Computed values

## In2AsBi [P-4m2]
GGA-PBEsol results
density of electronic states g(E) within roughly 0.2 eV on either side of the Fermi level: 0.418 states/eV per atom
average electron speed at the Fermi level: 9.757 10⁵ m/s

## MoNbN2 [R-3m]
r²SCAN results
density of electronic states g(E) within roughly 0.2 eV on either side of the Fermi level: 0.662 states/eV per atom
average electron speed at the Fermi level: 5.461 10⁵ m/s

## Fe3CoNi3 [Cm]
GGA-PBE results
density of electronic states g(E) within roughly 0.2 eV on either side of the Fermi level: 0.973 states/eV per atom
degree of spin polarisation around EF: -57.85 %
maximum atom-resolved spin moment: 2.546 μ_B

## body-centered cubic Rb
r²SCAN results
density of electronic states g(E) within roughly 0.2 eV on either side of the Fermi level: 0.822 states/eV per atom
average electron speed at the Fermi level: 8.243 10⁵ m/s
G_VRH: 1.00 GPa
Young's modulus E in the Hill approximation: 2.66 GPa
elastic modulus C11: 3.20 GPa
elastic modulus C12: 2.37 GPa
expt.: shear modulus = 0.912 GPa (bcc (A2)), Young's modulus = 2.35 GPa (bcc, 300 K, annealed), C11 = 3.42 GPa (6 K), C12 = 2.44 GPa (single crystal, 298 K)

## In5PNSb3 [R3m]
GGA-PBEsol results
density of electronic states g(E) within roughly 0.2 eV on either side of the Fermi level: 0.194 states/eV per atom

## NiPdSi2 [Pmn2_1]
WC results
density of electronic states g(E) within roughly 0.2 eV on either side of the Fermi level: 0.291 states/eV per atom

## Fe6PtPd [P4/mmm]
r²SCAN results
density of electronic states g(E) within roughly 0.2 eV on either side of the Fermi level: 0.956 states/eV per atom
degree of spin polarisation around EF: -72.62 %
maximum atom-resolved spin moment: 3.026 μ_B

## ordered Zr0.25Ti0.75N [C2/m]
LDA results
density of electronic states g(E) within roughly 0.2 eV on either side of the Fermi level: 0.404 states/eV per atom

## Ni2Pd3PtSi3 [Amm2], uniaxial strain ∥ [001]: +1%
optB88-vdW results
density of electronic states g(E) within roughly 0.2 eV on either side of the Fermi level: 0.212 states/eV per atom

## CrRe2 [P-3m1]
r²SCAN results
density of electronic states g(E) within roughly 0.2 eV on either side of the Fermi level: 0.989 states/eV per atom

## ordered VSi1.5Ge0.5 [Amm2]
AM05 results
density of electronic states g(E) within roughly 0.2 eV on either side of the Fermi level: 0.412 states/eV per atom

## ReSSe [R3m]
LDA results
density of electronic states g(E) within roughly 0.2 eV on either side of the Fermi level: 0.669 states/eV per atom
average electron speed at the Fermi level: 3.583 10⁵ m/s
G_VRH: 34.04 GPa
Young's modulus E in the Hill approximation: 85.62 GPa
elastic modulus C11: 157.9 GPa
elastic modulus C12: 13.48 GPa

## ordered Zr0.5Ti0.5N [P-6m2], initially P3m1
GGA-PBE results
density of electronic states g(E) within roughly 0.2 eV on either side of the Fermi level: 0.287 states/eV per atom
relative energy E_rel (reference: P-6m2 structure): 0.00 meV atom⁻¹

## Au2GeS3 [Imm2]
r²SCAN results
remark: doubtful: it relaxed to a cell whose proportions differ from the given one's by over 8%
density of electronic states g(E) within roughly 0.2 eV on either side of the Fermi level: 0.158 states/eV per atom

## LiPt2Fe [P4/mmm], lattice parameters set to FePt2Ni values
WC results
density of electronic states g(E) within roughly 0.2 eV on either side of the Fermi level: 0.745 states/eV per atom
average electron speed at the Fermi level: 3.758 10⁵ m/s
degree of spin polarisation around EF: -45.43 %
maximum atom-resolved spin moment: 3.110 μ_B

## Ni3Pt3FeMn [Pmm2]
GGA-PBEsol results
density of electronic states g(E) within roughly 0.2 eV on either side of the Fermi level: 0.722 states/eV per atom
degree of spin polarisation around EF: -21.92 %
maximum atom-resolved spin moment: 3.502 μ_B

## Al2CuRh [P4/mmm], biaxial ε∥ = +1%, (001) plane
WC results
density of electronic states g(E) within roughly 0.2 eV on either side of the Fermi level: 0.319 states/eV per atom
average electron speed at the Fermi level: 6.718 10⁵ m/s

## MoSiC2 [P3m1]
r²SCAN results
density of electronic states g(E) within roughly 0.2 eV on either side of the Fermi level: 0.414 states/eV per atom

## SnPbZn2 [Pm], biaxial ε∥ = +1%, (001) plane
LAK results
density of electronic states g(E) within roughly 0.2 eV on either side of the Fermi level: 0.364 states/eV per atom
average electron speed at the Fermi level: 11.75 10⁵ m/s

## Fe2Sr2O5 [P4/mmm], without spin polarization
GGA-PBEsol results
density of electronic states g(E) within roughly 0.2 eV on either side of the Fermi level: 1.489 states/eV per atom

## Ru2WTi [P4/mmm], biaxial ε∥ = +1.5%, (001) plane
GGA-PBE results
density of electronic states g(E) within roughly 0.2 eV on either side of the Fermi level: 0.748 states/eV per atom
average electron speed at the Fermi level: 4.103 10⁵ m/s

## Mo3C2P [R32], +2% biaxial strain in the (0001) plane
GGA-PBE results
density of electronic states g(E) within roughly 0.2 eV on either side of the Fermi level: 0.283 states/eV per atom
strain energy: 13.63 meV atom⁻¹
direction-averaged in-plane stress σip (positive for tension): 9.551 GPa

## Ga2InPSb2 [P3m1], lattice parameters set to InGa2PAs2 values
PBE+D3(BJ) results
density of electronic states g(E) within roughly 0.2 eV on either side of the Fermi level: 0.104 states/eV per atom

## NiV3Si4 [R3]
GGA-PBE results
density of electronic states g(E) within roughly 0.2 eV on either side of the Fermi level: 0.713 states/eV per atom

## Ta2PdS2Se4 [C2/m], biaxial ε∥ = -1%, (010) plane
PBE+D3(BJ) results
density of electronic states g(E) within roughly 0.2 eV on either side of the Fermi level: 0.195 states/eV per atom
strain energy: 1.777 meV atom⁻¹
direction-averaged in-plane stress σip (positive for tension): -1.282 GPa

## Fe2CoPt2Ni3 [Pmm2]
GGA-PBE results
density of electronic states g(E) within roughly 0.2 eV on either side of the Fermi level: 0.633 states/eV per atom
degree of spin polarisation around EF: -44.61 %
maximum atom-resolved spin moment: 2.953 μ_B

## WHfS3Te [P3m1], at 0.5 GPa
LDA results
density of electronic states g(E) within roughly 0.2 eV on either side of the Fermi level: 0.420 states/eV per atom

## ScLa [P4/mmm]
LDA results
density of electronic states g(E) within roughly 0.2 eV on either side of the Fermi level: 1.028 states/eV per atom
average electron speed at the Fermi level: 4.098 10⁵ m/s

## Sn2Si2CGe3 [R3m], P = 2 GPa
r²SCAN results
density of electronic states g(E) within roughly 0.2 eV on either side of the Fermi level: 0.168 states/eV per atom

## Cs2Zn3GeAs4 [C222], on the lattice of Rb2Zn3GeAs4
MS2 results
density of electronic states g(E) within roughly 0.2 eV on either side of the Fermi level: 0.098 states/eV per atom

## Pt2MoNb [Pm], biaxial ε∥ = -1%, (001) plane
r²SCAN results
density of electronic states g(E) within roughly 0.2 eV on either side of the Fermi level: 0.848 states/eV per atom
strain energy: 4.124 meV atom⁻¹
direction-averaged in-plane stress σip (positive for tension): -3.909 GPa

## inverse perovskite InLu3N
RPBE results
density of electronic states g(E) within roughly 0.2 eV on either side of the Fermi level: 0.352 states/eV per atom